Calculated properties

compound; symmetry; system; theory; remark; result; experiment
monoclinic MoTiZr3C5; Cm, No. 8; neutral Va_{C} (site 3 of 5), 30-atom cell, μ_i = μ_i(pure element); HSE06; doubtful: it includes the strain energy of another functional's geometry; formation energy 0.56 eV; -
orthorhombic ZnSc3Mg; Cmcm, No. 63; (010) surface plane, 9.5-Å-thick slab; r2SCAN; -; "average nearest-neighbor distance 2.936 angstrom; film thickness (nucleus to nucleus) 7.029 angstrom; shortest interatomic distance 2.929 angstrom"; -
Ni3Pt4Ta2; -; (001) film, slab thickness of about 8 Å, indexed in the ordered cell, Ni atoms nearest the surface replaced with Pd; r2SCAN; -; WF 4.69 eV; -
Hf5Te4; I4/m; Ba substituting for Hf (12-fold site), 1 in 15; MS1; -; DOS near E_F (about ±0.4 eV) 0.549 states/eV per atom; -
Pt3Ni5Ge3Si5; Cm; Ru substituting for Ni (next to 3 Ge, 3 Ni, 1 Pt and 3 Si), 1 in 10; HSE06; doubtful: it includes the strain energy of another functional's geometry; substitution energy E_sub -0.58 eV; -
tetragonal Al5Rh4Ru; P4/mmm, No. 123; (101) surface plane, 8.7-Å-thick slab; r2SCAN+SOC; -; WF 3.90 eV; -
rhombohedral Bi; R-3m, No. 166; Pb_{Bi}, 1 in every 32 substituted; LDA; doubtful; DOS near E_F (about ±0.4 eV) 0.294 states/eV per atom; -
CaZnO2; Pnma; -; B1WC; -; "theoretical widest band gap in the vicinity of the Fermi level 3.534 eV; theoretical energy of the lowest unoccupied state relative to the highest occupied state 3.534 eV"; -
orthorhombic Mg4N2HF; Imma, No. 74; -; SCAN+rVV10; -; electron effective mass m* 0.71 m_e; -
K2Pb2O3; I213; -; B1WC; -; "theoretical widest band gap in the vicinity of the Fermi level 2.478 eV; theoretical energy of the lowest unoccupied state relative to the highest occupied state 2.478 eV"; -
orthorhombic PdMg7C4; Amm2, No. 38; middle pair; LDA; doubtful: it includes the strain energy of another functional's geometry; pair binding energy (negative = bound) -0.640 eV; -
tetragonal Pd8Pt; I4/mmm, No. 139; -; HSE06; -; DOS near E_F (about ±0.2 eV) 1.374 states/eV per atom; -
rhombohedral SnCaO3; R-3, No. 148; -; HSE06; -; theoretical band gap 4.85 eV; band gap = 4.4 eV (powder, optical absorption)
RuPt8; I4/mmm; (110) surface, 17.6 Å film; r2SCAN; -; WF 5.66 eV; -
orthorhombic NiPS; Pca2_1, No. 29; neutral Va_{Ni}, 24-site supercell; PBEsol; -; DOS near E_F (about ±0.4 eV) 0.451 states/eV per atom; -
cubic PtSrRa2O6; Fm-3m, No. 225; (110) surface plane, 12.1-Å-thick slab; HSE03; -; theoretical band gap 0.00 eV; -
trigonal SnAuPd2Sb; P3m1, No. 156; Pb_{Sn}, 1 in every 6 substituted; mBEEF; doubtful: it includes the strain energy of another functional's geometry; substitution energy E_sub 0.63 eV; -
monoclinic Cr2Ag2SiS6; C2/m, No. 12; -; WC; "not the ground state; doubtful: it includes the strain energy of another functional's geometry"; formation energy per atom -0.59 eV/atom; -
tetragonal BiAlNi2Ti2; I-42d, No. 122; -; r2SCAN; -; "cell parameter a 5.873 angstrom; cell parameter along the c axis 11.74 angstrom"; -
PtY2As2; -; (11-20) film, slab thickness of about 8 Å, indexed in the ordered cell, Pt atoms nearest the surface replaced with Ag; HSE06; -; WF 3.53 eV; -
Ge6SnSe8; -; neutral Sn-on-Se antisite (next to 2 Ge and 1 Sn) in a sheet, 30-atom cell; HSE06; -; E_vac − E_CBM 4.40 eV; -
CrB-type NiB; -; -; PBEsol; -; mean atomic volume 7.8 Å³/atom; volume = 8.02 Å³/atom (diffraction)
B8 AlP; -; Sn_{Al}, 1 in every 36 substituted; r2SCAN; -; substitution energy E_sub 1.71 eV; -
monoclinic In2PtPdF12; C2/m, No. 12; -; optB88-vdW; doubtful: it includes the strain energy of another functional's geometry; formation energy per atom -1.86 eV/atom; -